DFT results

GaCuCd4O6 (P2/m, no. 10)
functional: PBEsol
volume: 12.1 Å³/atom

PtCr3 (P63/mmc, no. 194)
functional: PET-OMat-S (machine-learned potential)
volume: 12.8 Å³/atom
observed: PtCr3 (Pm-3n): volume 13.03 Å³/atom (diffraction)

LuLaO3 (P3m1, no. 156), +2% biaxial strain in the (0001) plane
functional: PBEsol
volume: 14.5 Å³/atom

Mo2Ti4CN (P-3m1, no. 164), at 4 GPa
functional: PET-MAD-S 1.6 (machine-learned potential)
volume: 13.0 Å³/atom

ordered Si0.5Ge0.5 (Ama2, no. 40)
functional: GFN1-xTB (tight binding)
volume: 23.1 Å³/atom

Pt3VSe8 (P-3m1, no. 164)
functional: PBE+D3(BJ)
volume: 20.0 Å³/atom

VNaO2S (P4/mmm, no. 123)
functional: PBE
volume: 13.6 Å³/atom

Al2GaIn3N6 (P3m1, no. 156), -0.8% uniaxial strain along [11-20]
functional: PET-OMat-S (machine-learned potential)
volume: 13.4 Å³/atom

rutile-type WO2
functional: PBE
volume: 11.3 Å³/atom
observed: WO2 (P21/c): volume 11.09 Å³/atom (diffraction)

Zn2Cu3 (R-3m, no. 166), +1.5% biaxial strain in the (0001) plane
functional: PET-OMAD-S (machine-learned potential)
volume: 12.4 Å³/atom

ordered Hf0.75Zr0.25O2 (Pm-3m, no. 221)
functional: PBEsol
volume: 10.7 Å³/atom

Ni2Pd5Co3 (P3m1, no. 156), +3% uniaxial strain along [11-20]
functional: PBE
volume: 13.5 Å³/atom

PtMnPbO4 (Pbam, no. 55)
functional: PBE+U
volume: 14.4 Å³/atom

Nb2CN (C2/m, no. 12)
functional: PBE
volume: 11.1 Å³/atom

HgCdMgSe3 (P3m1, no. 156)
functional: PBEsol
volume: 27.7 Å³/atom

clausthalite (PbSe)
functional: rSCAN
volume: 29.4 Å³/atom
observed: volume 28.45 Å³/atom (120 K, diffraction)